With HSE06, we obtain for rhombohedral SiC [#148] a computed smallest direct band-gap energy E_g,dir of 4.04 eV. Experiment gives SiC (3C, F-43m) a smallest direct gap of 6.0 eV (298 K).
Calculations on cubic TcN [#216] with HSE06+D3 yield a computed smallest direct band-gap energy E_g,dir of 0.73 eV, a calculated density of 8.18 g cm⁻³ and an energy above the convex hull of competing phases of 331 meV per atom.
With HSE06, we obtain for tetragonal PbHfO₃ [#87] a computed smallest direct band-gap energy E_g,dir of 3.42 eV. When PbHfO3 (perovskite, Pbam) is measured, the band gap is 3.4 eV (optical measurement).
Calculations on monoclinic CsHf₆(CN₂)₂F₂₁ [#12] with r²SCANh yield a computed smallest direct band-gap energy E_g,dir of 4.81 eV, a computed E_g (with SOC) of 4.77 eV, a calculated density of 5.17 g cm⁻³ and an energy above the convex hull of competing phases of 34 meV per atom.